DFT results

Task: estimate the r2SCAN meta-GGA result for Th3Tc3Ga8 (Immm).
Answer: average volume per atom 19 A^3/atom

Q: What does r2SCAN meta-GGA give for KLiHfTe3 (Pnma)?
A: The optical dielectric constant is 7.26, the lowest optical phonon frequency is 12 1/cm, the highest phonon frequency at Γ with the non-analytical term correction is 364 1/cm, the largest principal refractive index is 3.11 and the largest principal Born effective charge of Hf is 7.59 e.

Task: estimate the r2SCAN meta-GGA result for anatase IrO2 (I41/amd, tetragonal).
Answer: net spin moment 0.1 μB per atom

Task: estimate the r2SCAN meta-GGA result for Al3BC3 (P63/mmc, hexagonal).
Answer: mass density 2.67 g/cc, energy above the convex hull of competing phases 6 meV per atom and cohesive energy 5.90 eV atom⁻¹
When Al3BC3 (phase not stated) is measured, the density is 2.58 g/cm³ (ceramic).

Q: What does HSE06 hybrid DFT give for Na3Ca2TaO6 (Fddd, orthorhombic)?
A: The calculated band gap is 5.9 eV.

Task: estimate the GW (G₀W₀@r2SCAN) result for Li7AuN2 (Cmmm, orthorhombic) (start: r²SCAN).
Answer: calculated band gap 0.6 eV

Q: What does Boltzmann equation in r2SCAN give for Li2PtO3 (C2/m, monoclinic) (temperature: 300, grain: 20)?
A: The κl,avg (300 K, phonon BTE, r2SCAN) is 4.17 W/mK, the lattice thermal conductivity along the least conductive direction at room temperature (BTE, r2SCAN) is 2.99 W/mK, the r2SCAN Boltzmann-transport lattice thermal conductivity anisotropy (highest/lowest direction) at room temperature is 1.61, the mean relative spectral width of the phonon modes at room temperature from Boltzmann transport theory at the r²SCAN level is 5.2 % and the lattice thermal conductivity κL at room temperature with 20 nm grains (r2SCAN) is 2.3 W/mK.

Task: estimate the r2SCAN meta-GGA result for NaLiSO4 (P1, triclinic) (remark: without LO-TO splitting).
Answer: maximum zone-center phonon frequency (no LO-TO splitting) 1137 1/cm

Q: What does r2SCAN meta-GGA give for Nd2WO6 (P212121) (remark: without LO-TO splitting)?
A: The maximum zone-center phonon frequency (no LO-TO splitting) is 830 1/cm.

Q: What does r2SCAN, of the electrons alone, at long wavelengths give for CsHfF5 (Pnma)?
A: The index of refraction is 1.450 and the refractive index anisotropy (Δn) is 0.009.

Q: What does r2SCAN meta-GGA give for Mg3Pd4Pb (Im-3m, cubic)?
A: The mass density is 8.74 g/cc, the energy above the convex hull of competing phases is 24 meV per atom, the cohesive energy is 3.63 eV atom⁻¹ and the density of states at the Fermi level is 0.34 per eV per atom.

Q: What does r2SCAN meta-GGA give for ReGa3 (Pnma, orthorhombic)?
A: The calculated band gap is 0.0 eV.

Q: What does HSE06+D3 give for Zn2SeBr2 (I-4m2, tetragonal)?
A: The formation energy per atom is -0.9 eV atom⁻¹.

Q: What does r2SCAN meta-GGA give for RhTe2 (Pa-3, cubic)?
A: The mass density is 8.66 g/cc, the energy above the convex hull of competing phases is 37 meV per atom, the cohesive energy is 3.76 eV atom⁻¹ and the density of states at the Fermi level is 0.66 per eV per atom.
As measured, it has a density of 8.89 g/cm³ (pyrite, polycrystal, X-ray density from lattice parameter).

Q: What does phonons alone in PBEsol, at 300 K give for RhAuBi4 (P4/mmm, tetragonal)?
A: The electron mean free path at room temperature is 13.7 nm.

Task: estimate the r2SCAN+rVV10 result for SrTa2Cl12 (P-4, tetragonal).
Answer: calculated band gap 3.2 eV

Q: What does an independent-particle absorption spectrum (r2SCAN, shifted to HSE06's gap) give for AcSeBr (P21/c, monoclinic)?
A: The birefringence Δn at 589 nm is 0.116, the optical constant n at 589 nm is 2.21 and the calculated energy of the absorption threshold above the fundamental gap is 0.08 eV.

Q: What does r2SCAN meta-GGA give for Zn2H4C(CO3)2 (Cm)?
A: The average volume per atom is 11 A^3/atom.

Task: estimate the HSE06 hybrid DFT result for SrY2Te4 (P2/m, monoclinic).
Answer: calculated band gap 1.3 eV

Task: estimate the HSE06+D3 result for InSb2Se4Br (C2/m, monoclinic).
Answer: calculated band gap 1.5 eV
Experiment gives it a band gap of 1.35 eV (UV-vis diffuse reflectance).

Q: What does r2SCAN meta-GGA give for TiGeO4 (I-4m2)?
A: The average volume per atom is 11 A^3/atom.

Task: estimate the DFT (PBEsol) result for CsThS2 (R-3m, rhombohedral).
Answer: formation energy per atom -1.7 eV atom⁻¹

Task: estimate the r2SCAN, of the electrons alone, at long wavelengths result for 2H-LiNbSe2.
Answer: index of refraction 3.570 and refractive index anisotropy (Δn) 1.223

Task: estimate the G₀W₀@r2SCAN result for monoclinic InSe (C2/m) (start: r²SCAN).
Answer: minimum direct G0W0 band gap (r2SCAN starting point) 2.05 eV and Eg,dir − Eg (G0W0 on r2SCAN) 0.33 eV
As measured, InSe (layered) has a smallest direct gap of 1.42 eV (optical).

Q: What does DFT (PBE) give for LiBH4 (I-4, tetragonal)?
A: The calculated smallest direct band-gap energy Eg,dir is 7.04 eV.

Q: What does linear response in PBEsol give for Nb6ReRh (Pm-3)?
A: The electron-phonon coupling strength is 0.65.

Task: estimate the r2SCAN+rVV10 result for Li2SiP2 (Cc, monoclinic).
Answer: pressure derivative of the average refractive index (dn/dP) 10.20 10⁻³ per GPa, stress-optical constant C_max 27.62 per TPa, max. AOFM for longitudinal acoustic waves 9.93 10⁻¹⁵ s³/kg and max. Brillouin FOM (n⁷p²/ρv) 810 10⁻⁹ m² s/kg

Task: estimate the r2SCAN+D4 result for LiZrCl3 (P-6).
Answer: mass density 3.19 g/cc and energy above the convex hull of competing phases 230 meV per atom

Task: estimate the DFT-LDA result for SrPtCd (P-62m, hexagonal).
Answer: average volume per atom 23 A^3/atom
Experiment gives SrPtCd (Pnma) a volume of 24.41 Å³/atom (298 K, diffraction).

Q: What does r2SCAN+rVV10 give for SnIBr (Pnma, orthorhombic)?
A: The average volume per atom is 34 A^3/atom.

Task: estimate the r2SCAN meta-GGA result for ZnInGaSe4 (I-4).
Answer: calculated smallest direct band-gap energy Eg,dir 1.71 eV

Task: estimate the r2SCAN+rVV10, from the optical spectrum result for AlB2-type TiB2 (P6/mmm, hexagonal).
Answer: plasma frequency ωp of the free electrons 3.74 eV